Simulation summary

Q: What does GW (G0W0 from HSE06) give for ordered Ga₀.₂₅Al₀.₇₅N (space group Amm2, #38) (+2% uniaxial strain along [100])?
A: The calculated Eg (direct) is 4.901 eV.
Experiment gives Ga0.25Al0.75N (alloy, P63mc) a band gap of 5.2 eV (film, doped, 295 K, photoluminescence).

Q: What does HSE06 give for ordered Ba₀.₅Sr₀.₅Ag₂GeSi (space group Amm2, #38) (+3% biaxial strain in the (001) plane) (remark: doubtful)?
A: The E_strain is 11.89 meV/atom.

Task: estimate the r2SCAN result for Cu₂Co₂PtNi intermetallic (space group P4/mmm, #123).
Answer: lattice parameter along the a axis 2.600 Å, lattice parameter c 10.58 Å, volumetric mass density 11.58 g cm⁻³, average distance from each atom to its closest neighbor 2.510 Å, shortest Co nearest-neighbour distance 2.531 Å and distance from cobalt to the furthest atom in its first coordination sphere 2.648 Å

Task: estimate the r2SCAN+D3(BJ) result for SiSe₂ (silicon(IV) selenide) (space group Ibam, #72) (at 4 GPa) (remark: without LO-TO splitting).
Answer: maximum zone-center phonon frequency (no LO-TO splitting) 518 cm^-1
In experiments on SiSe2 (bulk chain structure of edge-sharing tetrahedra, Ibam) at ambient pressure, the highest zone-centre phonon is 515 cm⁻¹ (Raman).

Task: estimate the r2SCAN result for CdHg5Te6 (space group P3m1) (+1.6% uniaxial strain along [0001], other dimensions held).
Answer: E_strain 1.858 meV/atom and stress along the uniaxial loading direction (positive for tension) 1.044 GPa

Task: estimate the r2SCAN result for Ir₇Cd intermetallic (space group Fm3̄m, #225) (on the lattice of Ir7In) (remark: doubtful).
Answer: density of electronic states g(E) within roughly 0.2 eV on either side of the Fermi level 0.727 states/eV per atom

Q: What does WC give for BaY intermetallic (space group P3̄m1, #164)?
A: The density of electronic states g(E) within roughly 0.2 eV on either side of the Fermi level is 1.455 states/eV per atom.

Task: estimate the EV93 result for Sr4SbBr5 (space group C2/m).
Answer: hole conductivity effective mass (directional harmonic mean) 0.676 m₀

Task: estimate the PBEsol result for Li₂CdI₄ (lithium cadmium iodide) (space group Cmmm, #65).
Answer: frequency of the lowest Γ-point optical mode (negative values denote imaginary frequencies) 44.82 cm^-1, mean high-frequency relative permittivity 4.827 and isotropically averaged refractive index n(λ → ∞) 2.197

Q: What does PBEsol give for ZrSnO₄ (zirconium tin oxide) (space group Cmmm, #65) (at 8 GPa)?
A: The mean atomic volume is 12.0 Å3/atom.

Task: estimate the r2SCAN result for Sc4HfTiIn6 (space group I4/mmm) (remark: doubtful: two programs disagree under PBEsol).
Answer: density of electronic states g(E) within roughly 0.4 eV on either side of the Fermi level 0.580 states/eV per atom

Task: estimate the PBEsol result for PbBe₄SSe₄ (space group I4̄m2, #119) (remark: doubtful).
Answer: hole conductivity effective mass (directional harmonic mean) 0.430 m₀

Task: estimate the r2SCAN result for RuRh₃ intermetallic (space group Cmmm, #65) (remark: without LO-TO splitting).
Answer: maximum zone-center phonon frequency (no LO-TO splitting) 234 cm^-1

Task: estimate the Stillinger-Weber (force field) result for Cd4Hg2STe5 (space group P3m1) (+1% biaxial strain in the (0001) plane).
Answer: frequency of the lowest Γ-point optical mode (negative values denote imaginary frequencies) 23.28 cm^-1

Q: What does HISS give for BaCoAsO₆ (space group P312, #149)?
A: The mean atomic volume is 13.1 Å3/atom.

Q: What does r2SCAN+rVV10 give for Sn2GeS2Se4 (space group P3m1)?
A: The formation energy from the elements is -0.37 eV per atom.

Q: What does HSE06 give for ordered SrInAlTe₂.₅Se₁.₅ (space group P1, #1)?
A: The calculated electronic band gap is 1.73 eV.

Q: What does Stillinger-Weber (force field) give for ordered Hg₀.₂₅Cd₀.₇₅S₀.₂₅Te₀.₇₅ (space group Amm2, #38)?
A: The B0 is 47 GPa.

Task: estimate the SevenNet-l3i5 (machine-learned potential) result for cubic BaTiO3 (space group Pm-3m).
Answer: max. Γ phonon freq. (computed cell) 715.1 cm^-1

Task: estimate the HSE06 result for Zr₂CSb (space group P6₃/mmc, #194).
Answer: calculated electronic band gap 0.00 eV

Q: What does rev-vdW-DF2 give for SnFe₃Ge₂ (tin iron germanide) (space group P6/mmm, #191) (-1% uniaxial strain along [11-20])?
A: The density of electronic states g(E) within roughly 0.2 eV on either side of the Fermi level is 1.098 states/eV per atom, the spin polarisation of the electronic states near the Fermi level is -44.65 % and the largest local magnetic moment (spin contribution) is 1.432 μB.

Task: estimate the MACE-MPA-0 (machine-learned potential) result for ordered ScTa₀.₅Nb₀.₅Ge (space group P4̄m2, #115) (remark: doubtful: the cell is unstable against strain in DFT).
Answer: C44 58.77 GPa and Hill-averaged Poisson ratio 0.374

Q: What does r2SCAN+D3(BJ) give for Bi₂AsP₅S₁₂ (space group Pm, #6)?
A: The calculated electronic band gap is 0.51 eV.

Q: What does PET-OMat-S+D3(BJ) (machine-learned potential) give for RbLiSnCl₆ (rubidium lithium tin chloride) (space group P312, #149) (+1.6% biaxial strain in the (0001) plane, other dimensions held) (remark: without LO-TO splitting)?
A: The maximum zone-center phonon frequency (no LO-TO splitting) is 305 cm^-1.

Task: estimate the MS2 result for ordered Hf₀.₅Zr₀.₅Ga (space group Amm2, #38).
Answer: density of electronic states g(E) within roughly 0.2 eV on either side of the Fermi level 0.551 states/eV per atom and average band velocity magnitude at EF 4.482 10⁵ m/s

Task: estimate the HSE06 result for CoNi₇ intermetallic (space group Fm3̄m, #225) (on the lattice of CoIr7).
Answer: calculated electronic band gap 0.00 eV

Task: estimate the HSE03 result for ordered Hf₀.₅Zr₀.₅MoSi (space group Cm, #8) (on the lattice of HfZrTa2Si2).
Answer: density of electronic states g(E) within roughly 0.2 eV on either side of the Fermi level 0.470 states/eV per atom

Task: estimate the LDA result for NiAs-type MgSe (space group P63/mmc).
Answer: B0 69 GPa
When MgSe (Fm-3m) is measured, the bulk modulus is 62.8 GPa (powder, energy-dispersive X-ray diffraction under pressure).

Q: What does HSE06+D3(BJ) give for NbWSSe₃ (space group P3m1, #156) (-1.6% biaxial strain in the (0001) plane)?
A: The density of electronic states g(E) within roughly 0.2 eV on either side of the Fermi level is 0.365 states/eV per atom, the E_strain is 7.981 meV/atom and the average in-plane stress (σxx + σyy)/2 (tensile > 0) is -4.311 GPa.

Q: What does MACE-MPA-0 (machine-learned potential) give for Sc2InAuO6 (space group P-1)?
A: The B0 is 130 GPa.

Task: estimate the r2SCAN result for Na3Ag2AuF6 (space group C2/m) (remark: without LO-TO splitting).
Answer: maximum zone-center phonon frequency (no LO-TO splitting) 516 cm^-1

Q: What does evGW0@r2SCAN give for Ba₂BeN₂ (barium beryllium nitride) (space group I4/mmm, #139) (+1.5% uniaxial strain along [100])?
A: The calculated Eg (direct) is 1.756 eV.